Within HSEsol, the (110) face of Mg5Hf3 [P4/mmm, no. 123] (4.4 Å film) is found to have a density of states within about 0.2 eV of the Fermi energy of 0.621 states/eV per atom.

Within PBEsol, a neutral Zn-on-La antisite (3-fold site) in La2IrAgZn [P-1] (30-atom cell, from the pure elements) is found to have a formation energy of 1.3 eV.

Ga3B15P16O2 [Cm] (middle pair) was studied in PET-OMat-S (machine-learned potential) (remark: doubtful: the cells may differ in a second way, such as a distortion that only some of them made, so their differences needn't come from the stated change), where its E_int of the pair (< 0 for attraction) equals -4.793 eV.

Neutral Co_Se in Ti6CoSe2 [P31m, no. 157] (27-atom cell, from the pure elements) was studied in PBEsol, where its formation energy equals 2.7 eV.

Pb_Li (site 1 of 2) in wurtz-kesterite Li2ZnGeSe4 (1 in 8) was studied in r2SCAN, where its ΔE_sub equals 2.8 eV.

Within HSE06, P_S (next to 3 Hg and 1 Zn) in HgZn3S3Te [P3m1, no. 156] (1 in 12) (remark: doubtful) is found to have a cell spin magnetic moment of 0.000 μ_B and a maximum site-projected spin moment of 0.000 μ_B.

Mo_Sc in AlB2-type ScB2 (1 in 18) was studied in HSE06, where its ΔE_sub equals 0.1 eV.

Within LDA, Ag4Cu4Ti2SeS7 [Cm, no. 8] (far pair) (remark: doubtful: it includes the strain energy of another functional's geometry) is found to have an E_int of the pair (< 0 for attraction) of -0.007 eV.

Neutral P_As (next to 2 Nb and 4 Ta) in TaNbAsP [P1, no. 1] (24-atom cell, from the pure elements) was studied in PET-OMat-S (machine-learned potential), where its formation energy equals -0.7 eV.

Within PBEsol, a (110) thin film of Zr2NbAg (about 7 Å thick, with Au for the outermost Ag) is found to have a density of states within about 0.2 eV of the Fermi energy of 1.438 states/eV per atom.

Neutral V_O in HgO [C2/c, no. 15] (36-atom cell, Hg-rich) was studied in HSE06+D3(BJ) (remark: doubtful: it includes the strain energy of another functional's geometry), where its formation energy equals 0.6 eV.

ScAg3P2O8 [C2/m, no. 12] was studied in HSE06, where its calculated band gap Eg equals 3.3 eV.

The (010) face of Tl3Cd2I7 [Pbam, no. 55] (7.4 Å film) was studied in LDA (remark: doubtful: it includes the strain energy of another functional's geometry), where its specific surface energy equals 0.2 J/m2.

Re_Pt in PtTe [R-3m, no. 166] (1 in 14) was studied in PET-OMat-S (machine-learned potential) (remark: doubtful: it includes the strain energy of another functional's geometry), where its ΔE_sub equals 2.1 eV.

Within r²SCAN+D4+SOC, neutral V_P (9-fold site) in Cs3RbAg2P2 [Pm, no. 6] (32-atom cell) is found to have a calculated largest energy gap near the Fermi level of 1.138 eV and a calculated gap between the highest occupied and lowest unoccupied levels of 0.000 eV.

U4ReOsAl6 [P-3m1, no. 164] was studied in r2SCAN (remark: doubtful), where its volume equals 19 Å³/atom.

Within PBEsol, tetragonal double perovskite Sr2ZnWO6 is found to have a volume of 12 Å³/atom. Experiment gives Sr2ZnWO6 (Fm-3m) a volume of 12.59 Å³/atom (diffraction).

Within r2SCAN, LiNbO3-type ZnSnO3 [R3c] is found to have an elastic stiffness coefficient c44 of 78.53 GPa, a Hill-averaged Poisson ratio of 0.311, a polycrystalline longitudinal sound velocity of 6.692 km s⁻¹, a shear sound speed (polycrystalline) of 3.505 km s⁻¹ and a θD^el of 521.1 K.

Within vdW-DF3-opt2, the (110) surface of Zr3Se4 [C2/m] (10.4 Å film) is found to have a density of states within about 0.2 eV of the Fermi energy of 0.623 states/eV per atom.

Within r2SCAN, RhCuAl [Fmmm, no. 69] is found to have a density of states within about 0.4 eV of the Fermi energy of 0.369 states/eV per atom.

The (001) face of Co5Se8 [F-43m, no. 216] (9.7 Å film) was studied in r2SCAN, where its mean NN distance equals 2.255 Å, its geometric slab thickness excluding atomic radii equals 7.200 Å and its shortest interatomic distance equals 2.215 Å.

Within LDA, Ti2NbMo3 [C2] is found to have a density of states within about 0.4 eV of the Fermi energy of 0.955 states/eV per atom.

Cu2CoPbSe4 [Fmm2] was studied in PBEsol, where its net magnetic moment μ equals 0.2 μB per atom.

Within optB88-vdW, BaGe7P12 [R-3] is found to have a calculated largest energy gap near the Fermi level of 1.079 eV and a calculated gap between the highest occupied and lowest unoccupied levels of 1.079 eV. As measured, BaGe7P12 (R-3) has a band gap of 1.6 eV (powder, diffuse reflectance).